With DFT (r2SCAN), we obtain for RhAlCu2 [Pmm2] (ε_biax = -3% in the (001) plane, all other strains zero) a density of states within about 0.2 eV of the Fermi level of 0.365 states/eV per atom, an energy relative to the unstrained cell of 31.25 meV/atom and a mean in-plane stress, positive in tension of -13.99 GPa.
With WC, we obtain for full-Heusler Co2FeAl a density of states within about 0.2 eV of the Fermi level of 0.271 states/eV per atom, a mean Fermi velocity of 6.201 10⁵ m/s, a spin polarisation near the Fermi level of 58.74 %, a largest spin moment on one atom of 2.691 μB, a magnetocrystalline anisotropy (positive for an easy axis) of 0.000 meV/atom and a magnetocrystalline anisotropy per volume (positive for an easy axis) of 0.000 MJ/m³. Experiment gives CoFe0.5Al0.5 (Pm-3m) an ordered moment of 2.68 μB (film, 10 nm, for Fe, 300 K, XMCD sum rules).
Calculations on Nb2Co3Mo [R-3m] with OFR2 yield a density of states within about 0.2 eV of the Fermi level of 1.129 states/eV per atom.
With DFT (PBEsol), we obtain for LaAuCuGa2 [P4/nmm] (+0.5% biaxial strain parallel to (001)) a density of states within about 0.2 eV of the Fermi level of 0.590 states/eV per atom and a mean in-plane stress, positive in tension of 0.621 GPa.
With rev-vdW-DF2, we obtain for Ag2MoBr6 [R-3] (+0.5% uniaxial strain along [11-20]) a density of states within about 0.2 eV of the Fermi level of 0.521 states/eV per atom, a spin polarisation near the Fermi level of 99.87 %, a largest spin moment on one atom of 1.775 μB, an energy relative to the unstrained cell of 0.041 meV/atom and a uniaxial stress, positive in tension of 0.129 GPa.
Calculations on W2Ru5 [R-3m] (-1.2% biaxial strain parallel to (0001)) with hybrid DFT (HSE06) yield a density of states within about 0.2 eV of the Fermi level of 0.835 states/eV per atom, an energy relative to the unstrained cell of 8.229 meV/atom and a mean in-plane stress, positive in tension of -8.018 GPa.
With DFT (r2SCAN), we obtain for W5Cu [P4/mmm] a density of states within about 0.2 eV of the Fermi level of 0.529 states/eV per atom.
With HISS, we obtain for ordered ScSb0.5As0.25P0.25 [P-3m1] a density of states within about 0.2 eV of the Fermi level of 0.124 states/eV per atom.
Calculations on CoCu [Cmmm] (at 2 GPa) with DFT (PBEsol) yield a density of states within about 0.2 eV of the Fermi level of 1.019 states/eV per atom, a mean Fermi velocity of 3.145 10⁵ m/s, a spin polarisation near the Fermi level of -66.45 %, a largest spin moment on one atom of 1.530 μB and an enthalpy relative to the P3m1 structure of 140.1 meV/atom.
With DFT (PBEsol), we obtain for CoFe7 [Fm-3m] (remark: doubtful) a density of states within about 0.2 eV of the Fermi level of 1.482 states/eV per atom, a spin polarisation near the Fermi level of -5.79 % and a largest spin moment on one atom of 1.584 μB.
With AM05, we obtain for V5MnSi2 [P-4m2] (under uniaxial strain of -0.75% in the [001] direction) a density of states within about 0.2 eV of the Fermi level of 0.719 states/eV per atom.
Calculations on Mg4Sc5Ni [P4/mmm] (uniaxial strain ∥ [001]: +2%, transverse dimensions constant) with vdW-DF-C09 yield a density of states within about 0.2 eV of the Fermi level of 1.024 states/eV per atom, an energy relative to the unstrained cell of 1.903 meV/atom and a uniaxial stress, positive in tension of 1.381 GPa.
Calculations on V2CrN [P6_3/mmc] with DFT (PBEsol) yield a density of states within about 0.2 eV of the Fermi level of 1.063 states/eV per atom.
With DFT-LDA, we obtain for W4Mn3 [R-3m] a density of states within about 0.2 eV of the Fermi level of 0.997 states/eV per atom, a spin polarisation near the Fermi level of 45.39 % and a largest spin moment on one atom of 1.974 μB.
With vdW-DF-C09, we obtain for HfTiVSe6 [P3m1] a density of states within about 0.2 eV of the Fermi level of 0.358 states/eV per atom, a spin polarisation near the Fermi level of 51.18 % and a largest spin moment on one atom of 1.250 μB.
With sX-LDA, we obtain for Ti4IrAl5 [P4/mmm] a density of states within about 0.2 eV of the Fermi level of 0.525 states/eV per atom.
With SOGGA, we obtain for Hf6NiGa2 [P-62m] (uniaxial strain ∥ [0001]: -1.5%, transverse dimensions constant) a density of states within about 0.2 eV of the Fermi level of 0.992 states/eV per atom and a uniaxial stress, positive in tension of -3.308 GPa.
Calculations on Pt4Al5Ge [Cmmm] with DFT (r2SCAN) yield a density of states within about 0.2 eV of the Fermi level of 0.278 states/eV per atom.
Calculations on Cu3Ti-type Cu3Sn (under uniaxial strain of -2.4% in the [010] direction) with DFT (r2SCAN) yield a density of states within about 0.2 eV of the Fermi level of 0.258 states/eV per atom, an energy relative to the unstrained cell of 2.487 meV/atom and a uniaxial stress, positive in tension of -2.499 GPa.
Calculations on Ti2AlRuN4 [P-6m2] with DFT (PBEsol) yield a density of states within about 0.2 eV of the Fermi level of 0.319 states/eV per atom.
With vdW-DF3-opt2, we obtain for CaLa2Se3 [P-3m1] a density of states within about 0.2 eV of the Fermi level of 0.414 states/eV per atom.
Calculations on Pt5PbGe [P4/mmm] with DFT (PBEsol) yield a density of states within about 0.2 eV of the Fermi level of 0.145 states/eV per atom, a shear modulus (Hill average) of 64.23 GPa, a Young's modulus (Hill average) of 174.4 GPa, an elastic constant C11 of 275.8 GPa, an elastic constant C12 of 191.0 GPa and an elastic constant C13 of 157.7 GPa.
With DFT (PBEsol), we obtain for YLuAu6 [Pmm2] (uniaxial strain ∥ [001]: +1.5%, transverse dimensions constant) a density of states within about 0.2 eV of the Fermi level of 0.328 states/eV per atom, an energy relative to the unstrained cell of 2.639 meV/atom and a uniaxial stress, positive in tension of 2.960 GPa.
With vdW-DF3-opt1, we obtain for AsSb [P6_3mc] a density of states within about 0.2 eV of the Fermi level of 0.364 states/eV per atom and a mean Fermi velocity of 4.099 10⁵ m/s.